Computed values

Formula  Space group  System  Theory  Result  measured
BaSrRhH5  Imm2, no. 44  uniaxial strain ε = -2.4% along [100]  DD-PBE0  theoretical smallest direct gap 1.147 eV  -
Sb2Si3S9  P63/m, no. 176  -  TASK  theoretical smallest direct gap 2.944 eV  -
CdHgZn2S3Se  Cm  -  HSE06 hybrid DFT  theoretical smallest direct gap 1.785 eV; hole mass (harmonic mean over directions) 0.357 m_e  -
LiCdAlTe3  Cm, no. 8  -  r2SCAN50  theoretical smallest direct gap 4.507 eV  -
MgHgSeTe  Pmm2  -  GW (G0W0@PBE)  theoretical smallest direct gap 0.987 eV  -
α-diboron trioxide  P3121, no. 152  +3% axial strain along [0001] at fixed cross-section  r2SCAN meta-GGA  theoretical smallest direct gap 7.536 eV  -
magnesium scandium sulfide (MgSc2S4)  R-3m, no. 166  -  MGGAC  theoretical smallest direct gap 2.922 eV  MgSc2S4 (Fd-3m): band gap = 3.0 eV (powder, 300 K, optical)
Au2HgSiS3Te  Cm, no. 8  -  r2SCAN meta-GGA  theoretical smallest direct gap 0.439 eV  -